{"formula": "trigonal ordered In0.75Ga0.25P", "sg": "P3m1, trigonal", "case": "uniaxial strain ε = +2% along [1-100]", "experiment": "In0.75Ga0.25P (P63mc): band gap 1.6 eV (nanostructure, 10 K, photoluminescence assigned to band-to-band emission)", "xc": "DFT-PBEsol", "computed band gap [eV]": 0.22}
{"formula": "trigonal ordered Cd0.5Zn0.5S", "sg": "P3m1, trigonal", "case": "uniaxial strain ε = -1.2% along [0001]", "xc": "DFT (LDA)", "computed band gap [eV]": 1.54}
{"formula": "trigonal ordered Mg0.5Cd0.5S", "sg": "P3m1, trigonal", "case": "uniaxial strain ε = +3% along [11-20]", "xc": "BLYP", "computed band gap [eV]": 1.74}
{"formula": "hexagonal Ca5ZnO6", "sg": "P-6m2, hexagonal", "case": "(0001) in-plane biaxial strain of +3%", "xc": "HSE06@PBE", "computed band gap [eV]": 3.62}
{"formula": "pre-perovskite lead titanate", "case": "(110) in-plane biaxial strain of -0.75%", "xc": "PBE0", "computed band gap [eV]": 4.44}
{"formula": "rhombohedral ordered AlP0.5As0.5", "sg": "R3m, rhombohedral", "xc": "DFT-PBEsol", "computed band gap [eV]": 1.25}
{"formula": "Sb2STe2", "case": "isolated sheet, in-plane εxx = εyy = +0.75%", "xc": "HSE06@PBE", "computed band gap [eV]": 1.19}
{"formula": "wurtzite aluminum arsenide", "case": "(10-10) in-plane biaxial strain of +2.4%", "experiment": "unstrained AlAs (F-43m): band gap 2.2 eV (298 K)", "xc": "GW (G₀W₀@PBE)", "computed band gap [eV]": 2.00}
{"formula": "SrMn2As2", "sg": "P-3m1", "case": "spins ferromagnetic", "xc": "DFT-PBEsol", "computed band gap [eV]": 0.00}
{"formula": "Ga3AlAs4", "sg": "P3m1", "experiment": "Ga0.75Al0.25As (alloy, F-43m): band gap 1.81 eV (film, 300 K, direct, reflectivity)", "xc": "HSEsol", "computed band gap [eV]": 1.12}
{"formula": "trigonal ordered MoS0.5Te1.5", "sg": "P3m1, trigonal", "case": "(0001) in-plane biaxial strain of -2%", "xc": "DFT (LDA)", "computed band gap [eV]": 0.39}
{"formula": "rutile germanium dioxide", "sg": "P4_2/mnm, tetragonal", "case": "+2% (100) biaxial strain, out-of-plane dimension fixed", "experiment": "unstrained GeO2 (rutile, P42/mnm): band gap 4.68 eV", "xc": "DFT-PBE", "computed band gap [eV]": 0.69}